Calculated properties

With PET-OMAD-S (machine-learned potential), we obtain for As6 Ca5 Ga2 (Pbam, no. 55) ((100) biaxial strain, ε = +2.4%) a mean atomic volume of 24 A^3/atom. When unstrained As6 Ca5 Ga2 (Pbam) is measured, the volume is 23.90 Å³/atom (diffraction).
With DFT-PBE, we obtain for HfTeO4 (Cmmm) a crystallographic density D<sub>x</sub> of 7.483 g/cc, an a of 7.031 Å, a b-axis length of 7.064 Å and a c-axis length of 3.307 Å.
Calculations on Al1 In1 O3 (R32, no. 155) with MACE-MPA-0+D3(BJ) (machine-learned potential) yield a mean atomic volume of 11 A^3/atom.
Calculations on C2 Ga1 V1 (P3m1, no. 156) (+3% [0001] uniaxial strain) with DFT-PBEsol yield an average lateral strain of -0.602 %.
Calculations on a 2D form of S4 Sn1 Ta1 (in-plane uniaxial ε = +1.5%, ⊥ shortest lattice translation, other dimensions kept constant) with DFT-PBEsol yield a theoretical E<sub>g</sub> of 0.0 eV.
With WC, we obtain for LaTiY2O6 (P3m1) (remark: doubtful: it includes the strain energy of another functional's geometry) a formation energy per atom of -3.2 eV atom⁻¹.
With DFT-r2SCAN, we obtain for laffittite (AgHgAsS<sub>3</sub>) ((001) biaxial strain, ε = -3%) a mean atomic volume of 22 A^3/atom. Experimentally, unstrained AgHgAsS3 (Cc) has a volume of 21.86 Å³/atom (diffraction).
With DFT-PBEsol, we obtain for Ba2LaTaO6 (P4/mmm) a theoretical E<sub>g</sub> of 0.0 eV.
Calculations on Al2 In1 N4 Sc1 (P3m1, no. 156) ((10-10)-plane biaxial strain: -3%, cell clamped out of plane) with DFT-PBEsol yield an energy relative to the unstrained structure of 28.23 meV/atom and an average in-plane normal stress (+ tensile, − compressive) of -12.65 GPa.
Calculations on Ba2 Bi1 O6 Ta1 (Pmm2, no. 25) ((100) biaxial strain, ε = +3%) with HSE06@PBE yield a theoretical smallest direct gap of 3.227 eV. Experiment gives Ba2 Bi1 O6 Ta1 (R-3) a band gap of 3.2 eV (film, 40 nm, optical absorption).
With DFT-r2SCAN, we obtain for altaite (PbTe) (remark: doubtful: it includes the strain energy of another functional's geometry) a formation energy per atom of -0.5 eV atom⁻¹. Experimentally, it has a formation enthalpy of -70.6 kJ/mol (at 298 K).
With MEAM (force field), we obtain for Co3 Fe4 Mn1 (Cmm2, no. 35) ((001) biaxial strain, ε = -1.5%) a mean atomic volume of 11 A^3/atom.
With DFT-r2SCAN, we obtain for Co1 La2 Ni7 Zn2 (P-6m2, no. 187) a net spin moment of 0.2 μB/atom.
Calculations on Co2 Ni1 Rh1 (P3m1, no. 156) with DFT-PBE yield a ħω_p,c of 4.565 eV, a ρ × λ (directional average) of 6.959 10⁻¹⁶ Ω m², a basal-plane ρλ of 6.062 10⁻¹⁶ Ω m² and a ρλ along the c-axis of 9.889 10⁻¹⁶ Ω m².
With GFN1-xTB (tight binding), we obtain for S7 Se1 W4 (P3m1, no. 156) an electron band mass of 0.60 m_e.
Calculations on Ce1 Hf2 K1 O6 (Amm2, no. 38) (at p = 15 GPa) with MACE-MPA-0 (machine-learned potential) yield a mean atomic volume of 13 A^3/atom.
With DFT-PBEsol, we obtain for Ti2Ag (I4/mmm) a mean atomic volume of 17 A^3/atom.
With DFT-PBE, we obtain for KNaBi2O6 (R3) a mean atomic volume of 17 A^3/atom.
Calculations on Mo2 N4 W1 Zr1 (P-3m1, no. 164) with DFT-PBEsol (remark: doubtful: the k-mesh, or the interpolation on it, may be too coarse) yield a DOS within ~0.2 eV of E<sub>F</sub> of 0.393 states/eV per atom.
With rev-vdW-DF2, we obtain for SrZrPd4Al4 (P4mm) (remark: doubtful: it includes the strain energy of another functional's geometry) a formation energy per atom of -0.7 eV atom⁻¹.
Calculations on Bi1 Ge1 Sb1 Se4 (I-4m2, no. 119) with DFT-PBEsol yield a mean atomic volume of 26 A^3/atom.
Calculations on Fe1 S3 Y1 (Pm-3m, no. 221) (cell parameters taken from LaFeS<sub>3</sub>) with DFT-r2SCAN yield a net spin moment of 0.7 μB/atom.
With DFT-PBE, we obtain for Li4 Na1 Rb3 S4 (P-43m, no. 215) a crystallographic density D<sub>x</sub> of 2.208 g/cc, an average nearest-neighbour interatomic distance of 2.914 Å, an a of 6.893 Å and an average of the 4 shortest interatomic distances from the Rb site of 3.066 Å.
Calculations on Hf1 Nb2 O9 Pb3 (P4/mmm, no. 123) with SevenNet-l3i5 (machine-learned potential) yield a formation energy per atom of -2.1 eV atom⁻¹.
Calculations on Ge1 Si3 Sn1 (Cm, no. 8) with DFT-PBEsol yield an a of 13.33 Å, a b-axis length of 4.034 Å, a c-axis length of 9.875 Å, a crystallographic density D<sub>x</sub> of 3.953 g/cc, an average nearest-neighbour interatomic distance of 2.418 Å and a lattice parameter β (conventional cell) of 119.3 deg.
Calculations on Mg3 O4 Zn1 (Pm-3m, no. 221) with rigid-ion Morse (force field) (remark: without LO-TO splitting) yield a top zone-centre optical mode of 654 cm^-1.
Calculations on beta-CuGaO<sub>2</sub> with DFT (LDA) yield a ΔE relative to P3m1 of -133.6 meV/atom.
Calculations on Heusler Ni<sub>2</sub>MnGe (Fm-3m, no. 225) with DFT-PBEsol yield a net spin moment of 1.0 μB/atom.
With AM05, we obtain for O8 Si1 Sn3 (Pmmm, no. 47) ((010) biaxial strain, ε = +1%) a directional harmonic mean hole mass ⟨1/m<sub>h</sub>*⟩⁻¹ of 1.977 m_e.
Calculations on As1 B2 In2 N3 (Cm, no. 8) with PET-MAD-S 1.6 (machine-learned potential) yield a mean atomic volume of 13 A^3/atom.
With rSCAN, we obtain for antiperovskite Sc<sub>3</sub>AlC a formation energy per atom of -0.7 eV atom⁻¹.
With DFT-r2SCAN, we obtain for Hg1 Te2 Zn1 (R-3m, no. 166) (cell parameters taken from CdZnTe<sub>2</sub>) a theoretical E<sub>g</sub> of 0.0 eV.